Simulation summary

With PET-MAD-S 1.6 (machine-learned potential), we obtain for Cu2Au3Ge (Cmmm) (remark: doubtful: it relaxed to a cell whose proportions differ from the given one's by over 8%; without LO-TO splitting) a maximum zone-center phonon frequency (no LO-TO splitting) of 161 cm-1.
With CHGNet 0.3.0+D3(BJ) (machine-learned potential), we obtain for Ba2PbMoO6 (I4/m) (remark: without LO-TO splitting) a maximum zone-center phonon frequency (no LO-TO splitting) of 775 cm-1.
Calculations on Sr2N (R-3m) (on the lattice of Ca2N) with rVV10 (remark: without LO-TO splitting) yield a maximum zone-center phonon frequency (no LO-TO splitting) of 421 cm-1.
With r²SCAN, we obtain for HgCdZnSe3 (Imm2) (remark: without LO-TO splitting) a maximum zone-center phonon frequency (no LO-TO splitting) of 202 cm-1.
With SevenNet-l3i5+D3(BJ) (machine-learned potential), we obtain for Rb5RhSeO2 (P4/mmm) (remark: without LO-TO splitting) a maximum zone-center phonon frequency (no LO-TO splitting) of 624 cm-1.
With PBEsol, we obtain for Sc5PdIn4 (P4/mmm) (remark: without LO-TO splitting) a maximum zone-center phonon frequency (no LO-TO splitting) of 247 cm-1.
With PET-OMat-S (machine-learned potential), we obtain for In2VCl5Br (I4mm) (remark: without LO-TO splitting) a maximum zone-center phonon frequency (no LO-TO splitting) of 304 cm-1.
With r²SCAN, we obtain for LuIrAl (P-62m) (remark: without LO-TO splitting) a maximum zone-center phonon frequency (no LO-TO splitting) of 334 cm-1.
Calculations on CaFePdGe2 (I-4m2) with PBEsol (remark: not the ground state; without LO-TO splitting) yield a maximum zone-center phonon frequency (no LO-TO splitting) of 259 cm-1.
Calculations on BaPdO3 (P6_3/mmc) with PET-OMat-S (machine-learned potential) (remark: without LO-TO splitting) yield a maximum zone-center phonon frequency (no LO-TO splitting) of 569 cm-1.
With BLYP+D3(BJ), we obtain for Mg3SSeTe (Imm2) (remark: without LO-TO splitting) a maximum zone-center phonon frequency (no LO-TO splitting) of 346 cm-1.
Calculations on Hf2Al2C (R-3m) with r²SCAN (remark: without LO-TO splitting) yield a maximum zone-center phonon frequency (no LO-TO splitting) of 615 cm-1.
With PBEsol, we obtain for InSn3 (I-42d) (remark: without LO-TO splitting) a maximum zone-center phonon frequency (no LO-TO splitting) of 145 cm-1.
Calculations on NbVPd6 (P-6m2) with r²SCAN (remark: without LO-TO splitting) yield a maximum zone-center phonon frequency (no LO-TO splitting) of 230 cm-1.
With rVV10, we obtain for C8H10ClN3O (P-1) (remark: without LO-TO splitting) a maximum zone-center phonon frequency (no LO-TO splitting) of 3437 cm-1.
With CHGNet 0.3.0 (machine-learned potential), we obtain for ScNi7O12 (Im-3) (remark: without LO-TO splitting) a maximum zone-center phonon frequency (no LO-TO splitting) of 529 cm-1.
With MACE-MPA-0 (machine-learned potential), we obtain for Ni3Mo2Al (P4/mmm) (remark: without LO-TO splitting) a maximum zone-center phonon frequency (no LO-TO splitting) of 291 cm-1.
With SevenNet-l3i5 (machine-learned potential), we obtain for Sc3TiSn2N2 (P3m1) (remark: without LO-TO splitting) a maximum zone-center phonon frequency (no LO-TO splitting) of 399 cm-1.
Calculations on chalcopyrite magnesium silicon nitride (I-42d) (biaxially strained by -1.2% in the (001) plane) with PBEsol (remark: without LO-TO splitting) yield a maximum zone-center phonon frequency (no LO-TO splitting) of 870 cm-1. When unstrained MgSiN2 (wurtzite-derived orthorhombic, Pna21) is measured, the highest zone-centre phonon is 1026 cm⁻¹ (powder, Raman).
Calculations on C6H8N2 (P21/c) (at 4.5 GPa) with PET-MAD-S 1.6+D3(BJ) (machine-learned potential) (remark: without LO-TO splitting) yield a maximum zone-center phonon frequency (no LO-TO splitting) of 3179 cm-1.
Calculations on LaCr2SiGeC (P4mm) with PET-OMat-S (machine-learned potential) (remark: without LO-TO splitting) yield a maximum zone-center phonon frequency (no LO-TO splitting) of 500 cm-1.
Calculations on AgCoO2 (R-3m) with PBEsol (remark: without LO-TO splitting) yield a maximum zone-center phonon frequency (no LO-TO splitting) of 542 cm-1.
Calculations on VPdS2 (P-6m2) with MACE-MPA-0 (machine-learned potential) (remark: without LO-TO splitting) yield a maximum zone-center phonon frequency (no LO-TO splitting) of 406 cm-1.
Calculations on RuCo2CuNiAl5 (Amm2) with MACE-MPA-0 (machine-learned potential) (remark: without LO-TO splitting) yield a maximum zone-center phonon frequency (no LO-TO splitting) of 367 cm-1.
Calculations on MgCdS2 (P3m1) with PBEsol (remark: without LO-TO splitting) yield a maximum zone-center phonon frequency (no LO-TO splitting) of 328 cm-1.
Calculations on Sc4Au3Zn (P4/mmm) with MACE-MPA-0 (machine-learned potential) (remark: without LO-TO splitting) yield a maximum zone-center phonon frequency (no LO-TO splitting) of 195 cm-1.
Calculations on ZrHfSe2Te2 (P2/m) with rev-vdW-DF2 (remark: without LO-TO splitting) yield a maximum zone-center phonon frequency (no LO-TO splitting) of 225 cm-1.
With MACE-MPA-0 (machine-learned potential), we obtain for La3Fe2Ge4 (C2/m) (remark: without LO-TO splitting) a maximum zone-center phonon frequency (no LO-TO splitting) of 244 cm-1.
Calculations on C15 uranium dialuminide with PBEsol (remark: without LO-TO splitting) yield a maximum zone-center phonon frequency (no LO-TO splitting) of 450 cm-1.
Calculations on CdAl2Te4 (P-42m) with LDA (remark: without LO-TO splitting) yield a maximum zone-center phonon frequency (no LO-TO splitting) of 349 cm-1.
With PBEsol, we obtain for Zr4TaC4 (I4/m) (remark: without LO-TO splitting) a maximum zone-center phonon frequency (no LO-TO splitting) of 647 cm-1.
Calculations on W4NbMo5 (P4/mmm) with PET-OMat-S (machine-learned potential) (remark: without LO-TO splitting) yield a maximum zone-center phonon frequency (no LO-TO splitting) of 263 cm-1.